Simulation summary

Calculations on trigonal ordered Ge<sub>0.125</sub>Si<sub>0.875</sub> (P3m1) with r2SCAN yield an a-axis lattice constant of 3.857 Å and a length of lattice vector c of 12.66 Å.

Calculations on a neutral Ga vacancy in In2GaSb3 (P3m1) (24-atom cell) with PBE (remark: doubtful) yield a mean density of states in a window of roughly ±0.4 eV centred on E<sub>F</sub> of 0.336 states/eV per atom.

With MACE-MPA-0 (machine-learned potential), we obtain for Fe substituting for Cr in CrCo2Si (Fm-3m) (1 in 8) a substitution energy of -0.20 eV.

Measurements on WS2 (R3m) find an electron affinity of 3.62 eV (film, 1 layer, inverse photoemission with UPS). Calculations on an isolated sheet of 2H-tungsten(IV) sulfide (P6<sub>3</sub>/mmc) (1L) with LDA yield a conduction band minimum below the vacuum level of 4.07 eV.

With SevenNet-l3i5+D3(BJ) (machine-learned potential), we obtain for orthorhombic Si<sub>2</sub>GeO<sub>6</sub> (C222) a cell volume per atom of 14.7 A^3/atom.

Calculations on a neutral vacancy on the Se sublattice (VSe) (next to 3 Cd and 1 Zn) in trigonal Cd<sub>2</sub>ZnSe<sub>2</sub>Te (P3m1) (calculated in a cell of 24 atoms) with r2SCAN yield an average outward displacement of the defect's nearest neighbors of -0.116 Å and a max. displacement of host atoms of 0.997 Å.

Calculations on an isolated sheet of Pt<sub>2</sub>Sn<sub>2</sub>S<sub>4</sub>TeSe<sub>3</sub> with rev-vdW-DF2 (remark: doubtful) yield an IP of 5.40 eV.

With PBEsol, we obtain for Ta3Nb3CN2 (P3) a ΔE<sub>f</sub> of -0.95 eV/atom.

With PBE, we obtain for Bi substituting for Ge (next to 4 Ge) in Ge2Si3 (C2/m) (1 in 12) a substitution energy of 1.46 eV.

Calculations on tetragonal WMo<sub>3</sub>Ge<sub>4</sub>Si<sub>4</sub> (I4mm) with PBE yield a mean density of states in a window of roughly ±0.4 eV centred on E<sub>F</sub> of 0.175 states/eV per atom.

With PBE, we obtain for As substituting for S in Li3NbS4 (P-43m) (25% As) a net spin magnetization integrated over the cell of 1 Bohr magnetons and a largest local spin magnetic moment μ<sub>spin</sub> of 0.278 Bohr magnetons.

With HSE06@PBE, we obtain for the orthorhombic zirconium orthogermanate (100) surface (Cmmm) (6.5 Å slab) an IP of 9.23 eV.

With PBE, we obtain for tetragonal ordered LiBr<sub>0.5</sub>Cl<sub>0.5</sub> (P4/mmm) an electron band mass of 0.40 m_0.

With HSE06@PBE, we obtain for the monoclinic ordered Ge<sub>0.5</sub>Si<sub>0.5</sub>O<sub>2</sub> (001) surface (P2<sub>1</sub>) (21.4 Å slab) a calculated smallest direct gap of 4.673 eV.

With PBE, we obtain for orthorhombic intermetallic Au<sub>3</sub>Bi (Pmmn) a mean density of states in a window of roughly ±0.2 eV centred on E<sub>F</sub> of 0.440 states/eV per atom.

With PET-OMat-S (machine-learned potential), we obtain for trigonal AlGa<sub>5</sub>P<sub>3</sub>Sb<sub>3</sub> (P3m1) a ΔE<sub>f</sub> of -0.22 eV/atom.

With r2SCAN, we obtain for P at the Te position (PTe) (3-fold site) in a sheet of diantimony tritelluride (dopant: P, 16.7%) (remark: doubtful) a workfunction of 5.13 eV.

With LDA, we obtain for a neutral Bi vacancy (site 1 of 2) in Bi2TiWO8 (C2) (24-atom cell, from the pure elements) (remark: doubtful: it includes the strain energy of another functional's geometry) an E<sub>form</sub> of 7.22 eV.

Calculations on rhombohedral Mg<sub>2</sub>SiGeO<sub>6</sub> (R3) with revPBE+D3(BJ) (remark: doubtful: the cell isn't fully relaxed) yield a cell volume per atom of 9.4 A^3/atom.

With PBEsol, we obtain for neutral N at an interstitial site (N<sub>i</sub>) in NiAs-type rhodium monotelluride (calculated in a cell of 32 atoms) a max. displacement of host atoms of 0.518 Å.

Calculations on the (010) surface of MoPt2-type VPt2 (Immm) (3.8 Å film) with PET-OMat-S (machine-learned potential) yield a specific surface energy of 2.41 J/m².

When undoped BN (hexagonal, P63/mmc) is measured, the band gap is 6.4 eV (approximate). With LAK, we obtain for Hg substituting for B in w-BN (P63mc) (1 in 18) a calculated width of the largest electronic gap close to E<sub>F</sub> of 4.783 eV and a calculated occupied-unoccupied gap of 0.000 eV.

With MACE-MPA-0 (machine-learned potential), we obtain for Ti at the Ga position (TiGa) in chalcopyrite silver gallium ditelluride (1 out of 8) a substitution energy of -0.14 eV.

Calculations on rhombohedral WRe<sub>3</sub>S<sub>4</sub>Se<sub>4</sub> (R3m) with LDA (remark: doubtful: it includes the strain energy of another functional's geometry) yield an E<sub>mix</sub> (ref. WSSe and ReSSe, both R3m) of -24.11 meV per atom.

Measurements on AlGa2N3 (alloy, P63mc) find a band gap of 4.09 eV (film, photoluminescence peak). With PBEsol, we obtain for a sheet of AlGa2N3 (Fmm2) (3 layers) a calculated band-gap energy of 2.16 eV.

With PBE+D3(BJ), we obtain for the rhombohedral ordered InP<sub>0.4</sub>As<sub>0.6</sub> (11-20) surface (R3m) (8.6 Å slab) an IP of 4.94 eV.

Calculations on the monoclinic intermetallic InSn (010) surface (C2/m) (8.5 Å slab) with WC yield a workfunction of 3.85 eV.

Calculations on Zn substituting for Ga (next to 1 Ga and 3 S) in InGaSSe (P3m1) (1 in 8) with PBE+D3(BJ) (remark: doubtful) yield a net spin magnetization integrated over the cell of 0.210 Bohr magnetons and a largest local spin magnetic moment μ<sub>spin</sub> of 0.018 Bohr magnetons.

Calculations on hexagonal yttrium cobalt nickel boride YCo<sub>3</sub>NiB (P6/mmm) with PBEsol yield a cell volume per atom of 11.7 A^3/atom.

In the lab, Sb2Se3 (Pnma) shows an electron affinity of 4.15 eV. Calculations on an isolated sheet of rhombohedral diantimony triselenide (thickness of 2 layers) with r²SCAN+rVV10 yield a conduction band minimum below the vacuum level of 4.87 eV.

Calculations on the orthorhombic intermetallic NbMn (010) surface (Cmmm) (13.4 Å slab) with PET-OMat-S (machine-learned potential) yield a specific surface energy of 1.79 J/m².

Calculations on fluorite-type In<sub>2</sub>Pt with SCAN yield a mean density of states in a window of roughly ±0.4 eV centred on E<sub>F</sub> of 0.412 states/eV per atom.